First-principles data

Formula	Space group	System	Theory	Remark	Result	measured
Na2Au2SeTe	P4mm	-	PET-OMat-S (machine-learned potential)	-	V/N 24.1 A^3/atom	-
HfWO<sub>5</sub> (hafnium tungsten oxide)	Pmn2<sub>1</sub>	at 16 GPa	r2SCAN	-	V/N 13.2 A^3/atom	-
manganese dioxide (MnO<sub>2</sub>)	P4<sub>2</sub>nm	(001) plane strained biaxially by -2%	PBE	doubtful	strain-induced change in total energy 9.434 meV per atom	-
Al<sub>3</sub>InGaN<sub>5</sub> (aluminum indium gallium nitride)	R3m	-	SevenNet-l3i5 (machine-learned potential)	-	enthalpy of formation -0.60 eV per atom	-
ScGaTa2O8	Imm2	-	PBE	-	enthalpy of formation -2.78 eV per atom	-
silicon carbide (SiC)	Imm2	-	GFN1-xTB (tight binding)	-	V/N 11.5 A^3/atom	SiC (R3m): volume = 10.33 Å³/atom (diffraction)
Pb<sub>3</sub>ZrTi<sub>2</sub>O<sub>9</sub> (lead zirconium titanium oxide)	Pmm2	(001) plane strained biaxially by +2%	PBEsol	-	V/N 13.4 A^3/atom	-
zirconium(IV) sulfide (ZrS<sub>2</sub>)	-	nanosheet	PBE	-	ionization energy 6.45 eV	-
ZrSeTe	-	sheet, on the lattice of MoSeTe	PBE	-	mean density of states in a window of roughly ±0.2 eV centred on E<sub>F</sub> 1.035 states/eV per atom	-
Na<sub>3</sub>Li<sub>2</sub>F<sub>5</sub> (sodium lithium fluoride)	R-3m	-	PET-MAD-S 1.6 (machine-learned potential)	-	enthalpy of formation -3.02 eV per atom	-
RhCo intermetallic	P-6m2	(11-20) plane strained biaxially by +1%	rVV10	-	V/N 13.3 A^3/atom	-
Ga2SeS	P3m1	+2% uniaxial strain along [11-20]	PBE+D3(BJ)	-	V/N 23.3 A^3/atom	-
InGaAl2N4	P-42m	-	PBE	-	V/N 12.1 A^3/atom	-
AlSi<sub>2</sub>NbO<sub>8</sub>	I-4m2	-	PBE	-	V/N 9.9 A^3/atom	-
Mg2GaVP4	I-4	-	PBEsol	-	stiffness matrix element C44 16.38 GPa; VRH Poisson's ratio 0.397; isotropic aggregate V<sub>P</sub> 5.616 km/s; transverse elastic wave velocity in the polycrystal 2.324 km/s; Debye temperature from elastic constants 280.3 K	-
CdZn<sub>4</sub>Te<sub>5</sub> (cadmium zinc telluride)	I-4m2	-	PBE	-	enthalpy of formation -0.45 eV per atom	-
W<sub>2</sub>MoO<sub>9</sub> (tungsten molybdenum oxide)	Cmmm	ε = -2.25% along [010], all other strain components zero	PET-OMAD-S (machine-learned potential)	-	strain-induced change in total energy 8.851 meV per atom; uniaxial stress (tension positive) -8.469 GPa	-
YSc<sub>2</sub>InN<sub>4</sub> (yttrium scandium indium nitride)	P2/m	(001) plane strained biaxially by +3.6%	r2SCAN	-	distance from yttrium to the furthest atom in its first coordination sphere 2.425 Å; strain component in the direction normal to (001) -1.677 %	-
Ti<sub>2</sub>TaNbRu<sub>4</sub> intermetallic	Pmmm	-	PET-MAD-S 1.6 (machine-learned potential)	-	compression modulus 165 GPa	-
BaAl2ZrO6	I-42m	-	r2SCAN	-	directional harmonic mean hole mass ⟨1/m<sub>h</sub>*⟩⁻¹ 1.015 mₑ	-
Mg<sub>2</sub>CdZnO<sub>4</sub> (magnesium cadmium zinc oxide)	P3m1	(11-20) plane strained biaxially by +1%	PBEsol	-	lowest Γ-point phonon frequency excluding acoustic modes (imaginary reported as negative) 53.49 cm-1	-
TlBPAs	R3m	-	PBEsol	-	V/N 19.7 A^3/atom	-
TiSn<sub>3</sub>S<sub>4</sub>Se<sub>4</sub>	C2/m	uniaxial strain ε = -2.4% along [001]	r²SCAN+rVV10	doubtful: the gap is so narrow that the bands may be crossed or inverted	calculated minimum direct energy gap 0.387 eV	-
double perovskite Ba<sub>2</sub>NiMoO<sub>6</sub>	-	-	r2SCAN	not the ground state; without LO-TO splitting	highest optical phonon frequency at Γ 764 cm-1	-
Sr<sub>2</sub>HfZrO<sub>6</sub> (strontium hafnium zirconium oxide)	P4/mmm	at 20 GPa	PBEsol	-	a 5.637 Å; c 3.985 Å; ρ<sub>calc</sub> 7.093 g/cm3; average nearest-neighbor distance 2.154 Å; minimum first-shell coordination distance d<sub>min</sub> of Hf 1.985 Å; distance from hafnium to the furthest atom in its first coordination sphere 1.993 Å	-
Fe<sub>7</sub>Co<sub>6</sub>Ni intermetallic	P2/m	(001) plane strained biaxially by +1%	PET-OMat-S (machine-learned potential)	-	V/N 11.6 A^3/atom	-
Al<sub>4</sub>HfZrC<sub>5</sub> (aluminum hafnium zirconium carbide)	R3m	(11-20) plane strained biaxially by -2%	PBE	-	a 3.302 Å; c 40.25 Å; ρ<sub>calc</sub> 5.653 g/cm3; average nearest-neighbor distance 2.060 Å; minimum first-shell coordination distance d<sub>min</sub> of C 1.917 Å; distance from carbon to the furthest atom in its first coordination sphere 2.378 Å	-
GeSi<sub>4</sub>C<sub>5</sub>	P3m1	-	HSE06@PBE	-	calculated minimum direct energy gap 4.034 eV	-
nickel monoaluminide (NiAl)	R-3m	uniaxial strain ε = +1.6% along [1-100]	PBEsol	-	V/N 12.3 A^3/atom	unstrained NiAl (Pm-3m): volume = 11.96 Å³/atom (diffraction)
Ge<sub>3</sub>Si<sub>3</sub>N<sub>8</sub>	R-3m	ε = +2.4% along [0001], all other strain components zero	PBE+D3(BJ)	-	calculated minimum direct energy gap 2.342 eV	-
wurtzite indium(III) nitride	-	(11-20) plane strained biaxially by +0.5%	PW91	-	strain-induced change in total energy 0.483 meV per atom; average in-plane stress (tensile positive) 0.940 GPa	-
Mo<sub>10</sub>RuFe<sub>4</sub> intermetallic	Amm2	-	PBE	-	a 4.902 Å; b 13.25 Å; c 13.25 Å	-